AlSc₅N₆ in Pmmm
functional: SevenNet-0 (machine-learned potential)
lowest optical phonon frequency at Γ (imaginary shown as negative): -139.3 1/cm

gamma-Si₃N₄, +2% (111) biaxial strain
functional: MGGAC
calculated band gap: 4.0 eV
observed: unstrained Si3N4 (cubic spinel, Fd-3m): band gap 4.8 eV (powder, soft X-ray absorption and emission spectroscopy)

NbYO₄ in Cmcm
functional: DFT (PBEsol)
remark: without LO-TO splitting
top zone-centre optical mode: 881 1/cm
observed: NbYO4 (M fergusonite (monoclinic), C2/c): highest zone-centre phonon 832 cm⁻¹ (Raman-active modes only, Raman spectroscopy)

In₂CuPSe₂ in I4̄m2, at 2 gigapascals
functional: HSE06 hybrid DFT
calculated E_g^dir: 0.944 eV

ordered Cd₀.₈Mg₀.₂Se₀.₂Te₀.₈ in I4̄m2
functional: DFT-LDA
formation energy per atom: -0.5 eV atom⁻¹

RhIrBaO₆ in P312, under uniaxial strain of -0.5% in the [0001] direction
functional: HSE06 hybrid DFT
remark: doubtful
calculated band gap: 0.5 eV

TaHfC₂ in P4/mmm
functional: PET-OMAD-S (machine-learned potential)
bulk elastic modulus: 268 GPa

ordered Mg₀.₅Zn₀.₅Se in I4̄2d
functional: WC
calculated E_g^dir: 1.822 eV

NaYSTe in R3m
functional: HSE06 hybrid DFT
formation energy per atom: -1.7 eV atom⁻¹

CuSc₃O in Pm3̄m
functional: DFT (PBEsol)
remark: without LO-TO splitting
top zone-centre optical mode: 516 1/cm

ilmenite CdSnO3 in R-3, +0.75% uniaxial strain along [11-20]
functional: HSE06 hybrid DFT
average volume per atom: 13 Å³/atom

Tl₂HSeBr in P2₁/m
functional: r2SCAN meta-GGA
lowest optical phonon frequency at Γ (imaginary shown as negative): 20.63 1/cm
average high-frequency dielectric constant: 6.021
mean long-wavelength refractive index: 2.454

PdScP in F4̄3m
functional: DFT (PBEsol)
remark: doubtful
ε(0): 19

AuSr₂O₂Cl in R3̄m
functional: PET-OMAD-S (machine-learned potential)
arithmetic mean of the Voigt and Reuss shear moduli: 16.61 GPa
Hill-averaged Young's modulus: 45.11 GPa
elastic modulus C11: 83.00 GPa
elastic modulus C12: 47.82 GPa
elastic modulus C13: 34.80 GPa
elastic modulus C33: 78.77 GPa

ordered InAs₀.₂₅Sb₀.₇₅ in Pmm2, +2% (001) biaxial strain, out-of-plane dimension fixed
functional: r2SCAN meta-GGA
mean distance to the closest neighbouring atom: 2.785 angstrom
shortest Sb nearest-neighbour distance: 2.856 angstrom
longest Sb–X distance (X = first-shell neighbor): 2.896 angstrom

TlTeH in P1̄
functional: r2SCAN+rVV10
remark: without LO-TO splitting
top zone-centre optical mode: 4338 1/cm

ZnMg₂SeTe₂ in I4̄m2
functional: DFT-LDA
directional harmonic mean hole mass ⟨1/m_h*⟩⁻¹: 0.315 m_e

CaBi2O4 in C2/m
functional: DFT (PBEsol)
calculated band gap: 1.8 eV

PdAuAgIn in I-4m2, -1.2% biaxial strain in the (100) plane
functional: TM
calculated band gap: 0.0 eV

ordered LiCl₀.₅I₀.₅ in I4̄2d, +3% (001) biaxial strain
functional: HSE06 hybrid DFT
calculated band gap: 5.4 eV

CdCaO₂ in P3₁21
functional: r2SCAN+rVV10
electron effective mass: 0.38 m_e

Y2RhCdAl4 in Amm2
functional: MS2
calculated band gap: 0.0 eV

Ba3La in Fm-3m
functional: MS2
average volume per atom: 54 Å³/atom

ZrSn2Se6 in C2/m
functional: rVV10
remark: without LO-TO splitting
top zone-centre optical mode: 227 1/cm

1T-TiS₂ in P3̄m1, under uniaxial strain of +1% in the [112̄0] direction
functional: rVV10
near-Fermi-level density of states (DOS, window half-width ≈ 0.2 eV): 0.143 states/eV per atom
total energy per atom referenced to zero strain: 0.719 meV per atom
axial stress under uniaxial loading (tensile positive): 1.231 GPa

ordered Cs₀.₅Rb₀.₅CuBr₀.₅Cl₁.₅ in Cm
functional: DFT (PBEsol)
remark: without LO-TO splitting
top zone-centre optical mode: 244 1/cm

ordered Mg₀.₅Hg₀.₅S in R3̄m, at 6 gigapascals
functional: r2SCAN meta-GGA
calculated E_g^dir: 2.060 eV

RhAsSe in Pca2₁
functional: r2SCAN meta-GGA
average volume per atom: 18 Å³/atom

ordered GaTe₀.₂₅Se₀.₂₅S₀.₅ in Cm, -1% (100) biaxial strain
functional: vdW-DF-C09
total energy per atom referenced to zero strain: 1.643 meV per atom
average in-plane normal stress (+ tensile, − compressive): -1.045 GPa

MgTe in R3̄m
functional: r2SCAN+D3(BJ)
lowest optical phonon frequency at Γ (imaginary shown as negative): 63.84 1/cm

SrNb2O6 in P-31m
functional: DFT (PBEsol)
bulk elastic modulus: 101 GPa

NiEuGe₃ in I4mm
functional: PBEsol+U+SOC
magnetic moment per atom: 1.4 μB/atom
observed: saturation moment per atom 1.4 μB (BaNiSn3-type tetragonal, single crystal, in a saturating field, 1.8 K, single-crystal magnetisation)